Calculated properties

Ba1 K2 Mn1 O8 V2 (space group P-3m1), (11-20) plane strained biaxially by -1% by DFT-HSE06 → largest spin moment on one atom 4.537 μB
Al1 Mn1 S1 Sb1 (space group R3m) by DFT-HSE06 (remark: not the ground state) → largest spin moment on one atom 4.531 μB
Mn1 Na2 O6 Te1 (space group R3), moments aligned ferromagnetically by M08-HX → largest spin moment on one atom 3.002 μB
Sc2TiInO6 (space group R3) by DFT-HSE06 → largest spin moment on one atom 0.811 μB
Cl4 F1 Ti1 Tl2 (space group P4/mmm) by DFT-HSE06 → largest spin moment on one atom 0.879 μB
S2 Se2 V1 Zr1 (space group P-3m1), at 3 GPa by LDA (VWN) → largest spin moment on one atom 0.725 μB
Cl6 Mn1 Ti1 (space group R-3), shear strain of +2.25% between the [11-20] and [0001] directions by DD-RSH-CAM → largest spin moment on one atom 4.670 μB
calcite-type iron borate (space group R-3c), under uniaxial strain of -2% in the [0001] direction by DFT (LDA) → largest spin moment on one atom 3.998 μB; vs lab value: unstrained FeBO3 (R-3c): ordered moment 4.7 μB (for Fe, 77 K)
AgCoRhF6 (space group P312) by r2SCANh → largest spin moment on one atom 2.784 μB, median energy of the optical transitions 9.000 eV
VTe2 (space group P63mc), at 1 GPa by rev-vdW-DF2+SOC (remark: doubtful) → largest spin moment on one atom 0.745 μB
Ba1 Cr1 O6 P1 (space group P312) by vdW-DF-cx → largest spin moment on one atom 1.016 μB
Cd3 Mg4 Mn1 S4 Te4 (space group Cm), ε = +4.5% along [010], all other strain components zero by LAK → largest spin moment on one atom 4.452 μB
Er1 Tl3 (space group Pm-3m) by DFT-r2SCAN → largest spin moment on one atom 2.576 μB
C14H24N2NiO15P4 (space group C2/c), -2% biaxial strain in the (001) plane by N12-SX → largest spin moment on one atom 1.703 μB
Au6 Co1 Mn1 Pd1 (space group Cm) by DFT-HSE06 → largest spin moment on one atom 4.541 μB
alpha-MnMoO4-type CrVO4 (space group C2/m), at 3 GPa by DFT-PBEsol → largest spin moment on one atom 2.579 μB; vs lab value: CrVO4 (Cmcm) at ambient pressure: ordered moment 2.1 μB (powder, for Cr, 4.2 K, low-resolution neutron diffraction)